## Li7TaO6 (space group R3)
r2SCAN meta-GGA results
a: 5.516 Å
unit-cell parameter c: 14.57 Å
theoretical density: 4.222 g/cm3
average distance from each atom to its closest neighbor: 1.916 Å
shortest O–neighbor distance in the first coordination shell: 1.855 Å
distance from O to its farthest first-shell neighbor: 2.071 Å

## KAlO2 (space group P6_3/mmc)
AM05 results
theoretical direct band gap: 4.678 eV

## Y2GeSe (space group R-3m)
SOGGA results
density of states N(E) averaged over approximately EF ± 0.4 eV: 0.284 states/eV per atom

## K4SeSO6 (space group P3m1), biaxial ε∥ = -2%, (0001) plane
r2SCAN meta-GGA results
remark: without LO-TO splitting
top zone-centre optical mode: 972 cm^-1

## calcium ferrite-type SrIn2O4, biaxial ε∥ = +0.8%, (001) plane
HSE06 hybrid DFT results
theoretical VBM–CBM gap: 3.4 eV
experimental value: unstrained SrIn2O4 (tunnel structure, Pnma): band gap 3.6 eV

## SrPbCl4 (space group P4/mmm), on the lattice of BaPbCl4
DFT (PBEsol) results
lowest optical-branch frequency at the BZ center (negative for an imaginary mode): 21.47 cm^-1
average high-frequency dielectric constant: 3.732
polarization-averaged long-wavelength refractive index: 1.932
birefringence (ne − no): -0.037

## MgCd4ZnTe6 (space group P3m1)
DFT (PBEsol) results
orientationally averaged effective hole mass (harmonic average): 0.209 m₀
Hill-averaged shear modulus GH: 14.05 GPa
Hill-averaged Young's modulus: 37.84 GPa
single-crystal elastic constant C11: 60.24 GPa
single-crystal elastic constant C12: 33.10 GPa

## Mg2Sc2Si2O (space group I4/mmm)
r2SCAN meta-GGA results
heat of formation: -1.1 eV/atom

## Li2ZnGeTe4 (space group I-42m)
DD-PBE0 results
theoretical VBM–CBM gap: 1.2 eV

## Nb2PtAu (space group P4/mmm)
PET-OMat-S (machine-learned potential) results
single-crystal elastic constant C44: 119.6 GPa
νH: 0.314
longitudinal sound velocity vl (polycrystalline): 4.659 km s⁻¹
shear sound speed (polycrystalline): 2.426 km s⁻¹
elastic-constant Debye temperature TD: 314.1 K

## RbNaH2 (space group Amm2)
DFT (PBEsol) results
remark: doubtful: the cell and its end members may not have kept one structure
mixing energy relative to NaH and RbH in the P63/mmc structure: 46.92 meV per atom

## AlB2-type BaGa2
HSE12s results
average volume per atom: 29 Å³ per atom

## MnAl5 (space group P-62m), biaxial ε∥ = +1.5%, (0001) plane
DFT (PBEsol) results
remark: doubtful
total energy per atom referenced to zero strain: 5.318 meV per atom

## Rh2NiAl3 (space group P4/mmm)
SevenNet-0 (machine-learned potential) results
heat of formation: -1.0 eV/atom

## CdPbF6 (space group R-3), +3% biaxial strain in the (0001) plane
r2SCAN meta-GGA results
unit-cell parameter c: 14.99 Å
theoretical density: 5.559 g/cm3
average distance from each atom to its closest neighbor: 2.095 Å
shortest F–neighbor distance in the first coordination shell: 2.077 Å
distance from F to its farthest first-shell neighbor: 2.222 Å

## fluorite TiO2 (space group Fm-3m)
SCAN+rVV10 results
heat of formation: -3.2 eV/atom
experimental value: TiO2 (rutile, P42/mnm): formation enthalpy -942 kJ/mol (298 K)

## ZnSc2ZrN4 (space group I-4)
PET-MAD-S 1.6 (machine-learned potential) results
Hill-averaged shear modulus GH: 46.98 GPa
Hill-averaged Young's modulus: 126.8 GPa
single-crystal elastic constant C11: 177.6 GPa
single-crystal elastic constant C12: 126.3 GPa
single-crystal elastic constant C13: 122.4 GPa
single-crystal elastic constant C33: 168.4 GPa

## NbZrTa2Si2 (space group Fmm2)
PET-MAD-S 1.6 (machine-learned potential) results
heat of formation: -0.7 eV/atom

## BeHg4S5 (space group I-4)
PET-OMAD-S+D3(BJ) (machine-learned potential) results
incompressibility: 69 GPa

## TaB2 (space group R-3m)
r2SCAN meta-GGA results
average volume per atom: 10 Å³ per atom
experimental value: TaB2 (P6/mmm): volume 8.98 Å³/atom (diffraction)

## RhAl7 (space group P4/mmm)
PET-OMAD-S (machine-learned potential) results
heat of formation: -0.2 eV/atom

## AuTlI2Br2 (space group C2/c)
r²SCAN+rVV10 results
effective mass of electrons: 0.53 m₀

## Ca2Cu2AsSb (space group P-6m2), biaxial ε∥ = +1.2%, (10-10) plane
HSE06 hybrid DFT results
remark: doubtful
theoretical VBM–CBM gap: 0.3 eV

## TaNiCo4 (space group F-43m)
r2SCAN meta-GGA results
heat of formation: -0.1 eV/atom